DFT results

Compound  Symmetry  Method  Result  observed
3R-AgScO<sub>2</sub>  -  r2SCAN  volumetric mass density 5.57 g/cc; energy above the lowest-energy combination of other phases -32 meV per atom; cohesive energy of the solid 5.64 eV per atom  -
La-Ga compound LaGa<sub>2</sub>  P6/mmm  isotropic Eliashberg theory in r2SCAN  superconducting critical temperature T<sub>c</sub> (isotropic Migdal–Eliashberg, r2SCAN) 2.6 K  -
cubic scandium dodecaboride  -  r2SCAN  average volume per atom 7.8 Å³ per atom  volume = 7.80 Å³/atom (diffraction)
Na2CoO3  Cmc21  r2SCAN+rVV10  net magnetic moment μ 0.00 μ_B/atom  -
Si<sub>3</sub>As<sub>2</sub>P  Amm2  HSE06  calculated minimum direct band gap 2.08 eV  -
Sr<sub>2</sub>Ni<sub>3</sub>Te<sub>2</sub>O<sub>12</sub>  R3  r2SCAN  formation energy from the elements -1.66 eV per atom  -
Ac-Rh compound AcRh  Fm-3m  r2SCAN  volumetric mass density 10.14 g/cc; energy above the lowest-energy combination of other phases 133 meV per atom; cohesive energy of the solid 5.10 eV per atom; D(E<sub>F</sub>) 0.09 per eV per atom  -
iron monoantimonide  Cmcm  r2SCAN  maximum on-site magnetic moment 2.52 μB; magnetic polarization J 0.00 T; absolute spin polarisation at the Fermi level 0.0 %  -